Computed values

## CeSn in I41/amd
MACE-MPA-0 (machine-learned potential) results
cell volume per atom: 27.2 Å³ per atom

## Sb2Se3 in R-3m, 2 GPa
PET-MAD-S 1.6 (machine-learned potential) results
cell volume per atom: 24.3 Å³ per atom
observed: Sb2Se3 (Pnma) at ambient pressure: volume 26.92 Å³/atom (diffraction)

## TlKMg2Cs2Te4 in Cm, [100]–[010] shear strain: +4.5%
HSE results
conduction-band effective mass: 0.42 m_e

## CoZn4V4 in I4/mmm
r²SCAN results
formation energy per atom: 0.00 eV/atom

## rhombohedral β-CuCNS
r²SCAN results
onset of the high-absorption region (α ≥ 10/μm): 3.502 eV
reflectance at 589 nm: 17.41 %
real refractive index (589 nm): 2.432
extinction coefficient at 589 nm: 0.000
real refractive index (193 nm): 1.503
extinction coefficient at 193 nm: 0.630

## CaB2O3F2 in P31m
GGA-PBEsol results
directional harmonic mean hole mass ⟨1/m_h*⟩⁻¹: 1.661 m_e
elastic constant C11: 234.4 GPa
elastic constant C12: 76.62 GPa
elastic constant C13: 6.95 GPa
elastic constant C33: 125.3 GPa

## Hf2LaKO6 in Amm2, starting from the monoclinic Cm structure
PBE0@PBE results
calculated E_g^dir: 6.384 eV

## NiRu2Mo in P4/mmm
GGA-PBEsol results
DOS near E_F (about ±0.2 eV): 0.690 states/eV per atom
average Fermi velocity: 4.486 10⁵ m/s
Hill shear modulus: 157.5 GPa
Hill-averaged Young's modulus: 403.1 GPa
elastic constant C11: 469.4 GPa
elastic constant C12: 194.8 GPa

## hexagonal ZnS, B4-type starting model
r²SCAN results
E − E(P63mc): 1.97 meV per atom

## Co8P8Te5Se3 in P1, -3% biaxial strain in the (001) plane
GGA-PBEsol results
conduction-band effective mass: 1.58 m_e

## Ga4AlP2As3 in Imm2
r2SCAN+rVV10 results
remark: doubtful: it includes the strain energy of another functional's geometry
formation energy per atom: -0.49 eV/atom

## Li6PO5I in F-43m
MS0 results
cell volume per atom: 11.2 Å³ per atom

## ScHSSe in Cmc2_1, biaxial ε_∥ = +2%, (010) plane
HSE06+D3(BJ) results
remark: doubtful
directional harmonic mean hole mass ⟨1/m_h*⟩⁻¹: 0.532 m_e

## ScHOSe in P2_1/m
r²SCAN results
conduction-band effective mass: 1.24 m_e

## In3As2Sb in Immm, +1% biaxial strain in the (001) plane
HISS results
cell volume per atom: 24.5 Å³ per atom

## FeCuCl3Br in P1
r²SCAN results
maximum spin magnetic moment on a single atom: 3.783 μB